Simulation summary

DFT (r2SCAN) predicts that a (111) slab of Cu4B9Se9 (space group P-1) has a surface energy γ of 0.06 J m-2. DFT (PBEsol) predicts that ScOsGe (scandium osmium germanide) (space group P-62m) has a density of 10.79 g/cm³, an energy relative to the most stable decomposition products of -40 meV per atom and a density of states at the Fermi energy of 0.32 per eV per atom. DFT (r2SCAN) predicts that ordoñezite (ZnSb2O6) has an elastic shear modulus of 96 GPa and an elastic modulus of 249 GPa. When WO3 (P21/c) is measured, the formation enthalpy is -842.9 kJ/mol. DFT (r2SCAN) gives WO3 (tungsten oxide) (space group P31m) (no spin) a formation energy per atom of -2.30 eV per atom.